First-principles data

BiO4Sb (space group Cmmm, orthorhombic), biaxial ε∥ = +1.6%, (001) plane by GGA-PBEsol → maximum distance from Bi to its first-shell neighbors 2.432 Å, εzz (z normal to the (001) plane) -1.104 %
Ca2CuFeO4 (space group P4/mmm, tetragonal) by PBE+rVV10L → magnetic moment per atom 0.41 μB per atom
ThCu2Pb2 (space group P4/nmm) by PET-MAD-S 1.6 (machine-learned potential) → frequency of the lowest Γ-point optical mode (negative values denote imaginary frequencies) -44.31 cm-1
defect chalcopyrite CdIn2Se4 (space group I-4, tetragonal) by GGA-PBE → computed direct gap Eg,dir 0.942 eV [measured: smallest direct gap 1.49 eV (β, absorption edge)]
InGa5Te6, sheet, +2.4% biaxial strain in its plane by PBEsol+D3(BJ) → electron affinity χ 3.91 eV
SeTeZr, two-dimensional structure, in-plane strain: +3%, biaxial by r²SCAN → computed direct gap Eg,dir 0.831 eV
Ge2SSe7Sn2 (space group Cm, monoclinic) by PET-MAD-S 1.6+D3(BJ) (machine-learned potential) (remark: without LO-TO splitting) → highest optical phonon frequency at Γ 319 cm-1
In2N7Sc5 (space group R-3m, rhombohedral) by GGA-PBE → electron effective mass 0.34 m_e
CdCl2 (space group Pnnm) by GGA-PBEsol → G_VRH 13.55 GPa, E_Hill 35.81 GPa, Poisson's ratio from the Hill-averaged bulk and shear moduli 0.322, transverse acoustic velocity vT in polycrystalline form 1.805 km/s, θD from elastic constants 207.5 K
BN2Sc (space group Aem2, orthorhombic), in the GaBN2 lattice by r²SCAN+rVV10 → electron effective mass 0.50 m_e
Cd3HgSTe3 (space group Pm, monoclinic), biaxial ε∥ = -0.5%, (100) plane by GGA-PBEsol → lattice parameter along the a axis 7.350 Å, b-axis lattice constant 4.444 Å, c-axis lattice parameter 7.690 Å, density 6.298 g cm⁻³, average distance from each atom to its closest neighbor 2.658 Å, minimum distance from S to its nearest neighbors 2.517 Å
1T-PtS2, biaxial ε∥ = -2.4%, (0001) plane by rev-vdW-DF2 → E_strained − E_unstrained 13.68 meV atom⁻¹, half-trace of the in-plane stress tensor (compression negative) -4.898 GPa
Nb3O8Zr (space group Pmm2, orthorhombic) by MACE-MPA-0 (machine-learned potential) → frequency of the lowest Γ-point optical mode (negative values denote imaginary frequencies) -25.91 cm-1
Ga2InN3 (space group Cm, monoclinic), uniaxially strained by -3% along [010] by GGA-PBEsol (remark: doubtful) → harmonic mean of the directional hole effective masses 0.221 m_e
rutile-type F2Fe, in the MnF2 lattice by GGA-PBEsol → largest atomic spin magnetic moment 3.327 μ_B [measured: unstrained F2Fe (rutile, P42/mnm): ordered moment 3.93 μB (single crystal, for Fe, high-energy nonresonant magnetic x-ray diffraction)]
Cd2SeTe (space group P3m1, trigonal) by bond-order (force field) → average volume per atom 30.7 A^3/atom
MnFe2PdNi8 (space group P4mm) by GGA-PBE → magnetic moment per atom 1.20 μB per atom
AsBi4BrO4 (space group C2/m, monoclinic) by PBE+D3(BJ) → average volume per atom 19.5 A^3/atom
AlIn2N3 (space group Cmc21, orthorhombic), uniaxial [010] strain of -3%, laterally clamped by RPBE → computed direct gap Eg,dir 0.944 eV
Ge2N4Si (space group I-42d, tetragonal) by GGA-PBEsol → average volume per atom 10.7 A^3/atom
Mn3O6Te (space group R-3, rhombohedral) by GGA-PBE (remark: not the ground state) → average volume per atom 12.5 A^3/atom [measured: volume 12.11 Å³/atom (293 K, diffraction)]
CdPbTe2 (space group R-3m, rhombohedral), biaxial ε∥ = +0.5%, (11-20) plane by PET-OMAD-S (machine-learned potential) → E_strained − E_unstrained 0.344 meV atom⁻¹, half-trace of the in-plane stress tensor (compression negative) 0.355 GPa
Se2W, two-dimensional structure, uniaxially strained in-plane by +6%, normal to a shortest lattice vector by GGA-PBE → vacuum work function 4.92 eV
MgO3Zn2 (space group P3m1, trigonal), biaxial ε∥ = +1.2%, (0001) plane by LDA → computed band gap Eg 1.11 eV [measured: MgO3Zn2 (alloy, P63mc): band gap 3.99 eV (film, optical transmission)]
Mg2SSe (space group R3m, rhombohedral) by r²SCAN → density 2.712 g cm⁻³, average distance from each atom to its closest neighbor 2.483 Å, lattice parameter along the a axis 4.111 Å, c-axis lattice parameter 40.07 Å, mean distance d_avg of the 4 nearest atoms from the Mg site 2.514 Å
HfN2V (space group P-6m2, hexagonal), biaxial ε∥ = +1.2%, (0001) plane by GGA-PBEsol → computed band gap Eg 0.00 eV
PtSe6SnZr (space group R3, rhombohedral) by GGA-PBE → electron effective mass 1.25 m_e
Ge2IrPt (space group Pmc21, orthorhombic), biaxial ε∥ = -1.2%, (010) plane by MACE-MPA-0 (machine-learned potential) → E_strained − E_unstrained 3.752 meV atom⁻¹, half-trace of the in-plane stress tensor (compression negative) -3.132 GPa
L11 CuNi by r²SCAN → mean Fermi speed 3.975 10⁵ m/s
Ge4HfN8Si (space group C2/m, monoclinic), uniaxially strained by -0.75% along [001] by HSE06@PBE → computed band gap Eg 2.26 eV
C3N3Nb2Ta4 (space group P-62m, hexagonal) by r²SCAN → density of electronic states g(E) within roughly 0.4 eV on either side of the Fermi level 0.476 states/eV per atom
Mo5Ge3 (space group I4/mcm) by GGA-PBE → density of electronic states g(E) within roughly 0.4 eV on either side of the Fermi level 0.682 states/eV per atom